IrCu4Ag intermetallic (P3m1)
functional: HISS
mean density of states in a window of roughly ±0.2 eV centred on E_F: 0.367 states/eV per atom

1T-PtSe2 (P-3m1), -1% uniaxial strain along [11-20]
functional: r2SCAN+D3(BJ)
mean atomic volume: 21.0 Å3/atom
expt.: unstrained PtSe2 (P-3m1): volume = 20.18 Å³/atom (diffraction)

UAu2 (Cmmm), +3% biaxial strain in the (001) plane, other dimensions held
functional: r2SCAN
magnetic moment: 0.00 μ_B/atom

Li2GeTe3 (P1)
functional: r2SCAN
incompressibility: 17 GPa

LiCoC4O4 (I-4m2)
functional: PET-OMat-S (machine-learned potential)
remark: without LO-TO splitting
highest phonon wavenumber at q = 0 (without LO–TO splitting): 1981 1/cm

HfRuCl6 (P-31m)
functional: r2SCAN+rVV10
remark: doubtful: two programs disagree under rev-vdW-DF2
lattice parameter along the a axis: 6.166 Å

CH7P7S4 (Pc)
functional: rVV10
CBM effective mass: 3.27 m0

AlIn (Pmma)
functional: HSE06
mean density of states in a window of roughly ±0.4 eV centred on E_F: 0.403 states/eV per atom

HfScIr2 (Fm-3m)
functional: CHGNet 0.3.0 (machine-learned potential)
remark: doubtful: the cell is unstable against strain in DFT
VRH shear modulus G: 14.93 GPa
aggregate Young's modulus Y (VRH): 43.50 GPa
single-crystal elastic constant C11: 176.5 GPa
single-crystal elastic constant C12: 163.6 GPa
single-crystal elastic constant C44: 25.82 GPa
Voigt-Reuss-Hill Poisson ratio ν_VRH: 0.457

Sc2CF2 (R-3m)
functional: B1WC
calculated band gap: 1.93 eV

MgCo2AsP (Fmm2), I4mm order
functional: HSE06
calculated band gap: 0.00 eV

TiAu6Al6 intermetallic (Immm)
functional: r2SCAN
D_calc: 10.24 g/cm³
average nearest-neighbour interatomic distance: 2.658 Å
lattice parameter along the a axis: 5.573 Å
lattice parameter b: 8.548 Å
cell parameter along the c axis: 9.479 Å
mean Au-site bond distance (CN = 10): 2.749 Å

Co2Pt2Ni intermetallic (Imm2)
functional: r2SCAN
magnetic moment: 1.06 μ_B/atom

Sr2TiPt4Ga3 intermetallic (P-4m2)
functional: SevenNet-l3i5 (machine-learned potential)
remark: without LO-TO splitting
highest phonon wavenumber at q = 0 (without LO–TO splitting): 199 1/cm

C6H6INO (P2_1), at 1.5 GPa
functional: r2SCAN+D3(BJ)
remark: doubtful: the cell isn't fully relaxed
calculated band gap: 3.35 eV

BaCoSe2O8 (R-3), spins 120° spiral
functional: r2SCAN
maximum site-projected spin moment: 2.597 μB
E − E(parallel-spin start): 1.067 meV per Co atom

LaSc2ZnN (lanthanum scandium zinc nitride) (P4/mmm)
functional: r2SCAN
E_f: -0.86 eV per atom

Cd2Zn2SSe3 (R3m)
functional: optB88-vdW
CBM effective mass: 0.09 m0

Ru3Ni3Ge2Si2 (Cm)
functional: HSE06
remark: doubtful: it includes the strain energy of another functional's geometry
E_f: -0.32 eV per atom

double perovskite Ba2CdWO6, at 3 GPa
functional: HSE06@PBE
calculated lowest direct bandgap: 5.116 eV

Sr4AuZn3 intermetallic (Pmm2), -3% biaxial strain in the (001) plane
functional: r2SCAN
lattice parameter along the a axis: 4.437 Å
lattice parameter b: 4.442 Å
cell parameter along the c axis: 12.29 Å
D_calc: 5.097 g/cm³
average nearest-neighbour interatomic distance: 2.972 Å
shortest Au–X distance (X in the first shell): 2.676 Å

Y5LiIn4 intermetallic (P4/mmm), +2.4% uniaxial strain along [100]
functional: MN15-L
mean density of states in a window of roughly ±0.2 eV centred on E_F: 0.760 states/eV per atom

Nb (Im-3m)
functional: GFN1-xTB (tight binding)
mean atomic volume: 19.1 Å3/atom
expt.: volume = 18.56 Å³/atom (diffraction)

CuHgAlSe3 (Cm)
functional: SevenNet-l3i5 (machine-learned potential)
VRH shear modulus G: 18.10 GPa
aggregate Young's modulus Y (VRH): 48.80 GPa
Voigt-Reuss-Hill Poisson ratio ν_VRH: 0.348
polycrystalline P-wave velocity: 3.635 km/s
isotropic aggregate V_S: 1.754 km/s
Debye temperature (elastic): 201.2 K

Ga5Al3Te3Se5 (P3m1), at 2 GPa
functional: r2SCAN+D3(BJ)
CBM effective mass: 0.44 m0

BeCu2ZrS4 (beryllium copper zirconium sulfide) (Fmm2)
functional: B1WC
calculated band gap: 2.34 eV

Mn2O3 (R-3)
functional: PBEsol
lowest ω_opt(Γ) (< 0 if imaginary): -74.18 1/cm

SrMg2Pd intermetallic (Cmcm)
functional: PBEsol
mean atomic volume: 24.6 Å3/atom

FrAg3S2 (francium silver sulfide) (P-3m1)
functional: r2SCAN
E_f: -0.53 eV per atom

Sn2Zn3Se2Te3 (Imm2)
functional: PBEsol
mean density of states in a window of roughly ±0.2 eV centred on E_F: 0.246 states/eV per atom

LiAgIn2Se4 (lithium silver indium selenide) (C2)
functional: SevenNet-0 (machine-learned potential)
mean atomic volume: 28.0 Å3/atom

MgV2O2F8 (C2/m)
functional: HSE06+D3
mean atomic volume: 14.3 Å3/atom